{"compound": "ZnIn2As2Te", "space_group": "P3m1, No. 156", "method": "r2SCAN+rVV10", "bulk modulus B0 [GPa]": 57}
{"compound": "Y2Cu8InSn", "space_group": "P-4m2", "system": "(110) surface", "method": "r2SCAN", "surface energy [J/m^2]": 1.34}
{"compound": "Bi2S3", "space_group": "R-3m, No. 166", "method": "r2SCAN+D4", "computed energy band gap [eV]": 1.06, "measured": "Bi2S3 (orthorhombic, Pnma): band gap = 1.3 eV"}
{"compound": "ScCoSb", "space_group": "F-43m, No. 216", "method": "r2SCAN", "total magnetic moment per atom [μB/atom]": 0.00}
{"compound": "Ni8OSe15", "space_group": "P1, No. 1", "method": "r2SCAN", "rigidity modulus [GPa]": 46, "Young's modulus of elasticity [GPa]": 115}
{"compound": "Rb3GdSc2O6", "space_group": "P6322, No. 182", "method": "an estimate of Ce³⁺'s light (PBEsol ΔSCF and a learned potential's force constants, scaled to measurement)", "estimated Ce³⁺ 5d→4f emission energy [eV]": 1.86}
{"compound": "rock salt SrSe(100) slab", "space_group": "Fm-3m, No. 225", "method": "r2SCAN+rVV10", "surface energy [J/m^2]": 0.51}
{"compound": "GdSi62P", "space_group": "R3m, No. 160", "method": "HSE06", "computed energy band gap [eV]": 0.85}
{"compound": "YPd5As", "space_group": "P4/mmm, No. 123", "method": "r2SCAN", "average volume per atom [Å³ per atom]": 16.9}
{"compound": "Mn7Ni2Al7", "space_group": "Pmmm, No. 47", "method": "r2SCAN", "remark": "the magnetic order is undecided", "total magnetic moment per atom [μB/atom]": 0.72}
{"compound": "Ag16PbMg7Ge8Se32(201) slab", "space_group": "P-4, No. 81", "method": "r2SCAN", "surface energy [J/m^2]": 0.31}
{"compound": "orthorhombic La2CuO4(131) slab", "method": "r2SCAN+U+rVV10", "surface energy [J/m^2]": 1.34}
{"compound": "HfNi4Cu", "space_group": "F-43m, No. 216", "method": "r2SCAN", "mean formation energy of a set of vacancies [eV]": 1.99}
{"compound": "Y5Cu4Sb3", "space_group": "P-3m1, No. 164", "method": "r2SCAN", "E_f [eV atom⁻¹]": -0.77}
{"compound": "Cs6Ag3Ta2SbTe12", "space_group": "Fddd", "method": "HSE06", "computed energy band gap [eV]": 0.67}
{"compound": "Y3BiO7(001) slab", "space_group": "Cmcm, No. 63", "method": "r2SCAN", "surface energy [J/m^2]": 1.12}
{"compound": "LaNb7S16", "space_group": "Pmma, No. 51", "method": "HSE06", "computed energy band gap [eV]": 0.00}
{"compound": "KGaSiTe4", "space_group": "P4/nbm, No. 125", "method": "r2SCAN+rVV10, with faces that a learned potential relaxed and DFT didn't", "E_f (5 nm NP, from slabs relaxed by MLIP, not DFT) [eV atom⁻¹]": -0.438}
{"compound": "BaSr2IF5", "space_group": "P4/nmm", "method": "r2SCAN", "E_f [eV atom⁻¹]": -3.86}
{"compound": "GeSi7", "space_group": "I-42m", "method": "r2SCAN", "ρ [g/cm3]": 2.74, "ΔE vs. competing phases [meV atom⁻¹]": 3, "cohesive energy of the solid [eV atom⁻¹]": 4.57}
{"compound": "Se4S", "space_group": "C2, No. 5", "method": "r2SCAN", "computed energy band gap [eV]": 1.50}
{"compound": "La2HfN3(10-12) slab", "space_group": "P-3m1, No. 164", "method": "r2SCAN", "remark": "on (10−12), N next to Hf, H to Hf and N", "r2SCAN E_act for NH3_ads dissociation [eV]": 0.34, "DFT-r2SCAN transition-state energy for bond cleavage in NH3 [eV]": -0.41}
{"compound": "La2GeSe", "space_group": "I41/amd, No. 141", "system": "elements: metals", "method": "r2SCAN", "lowest E_f (antisite pair) [eV]": 8.19}
{"compound": "MgTe", "space_group": "R-3, No. 148", "method": "r2SCAN+rVV10", "E_f [eV atom⁻¹]": -0.93, "measured": "MgTe (phase not stated): formation enthalpy = -50 kcal/mol, or -1.08 eV/atom (298 K)"}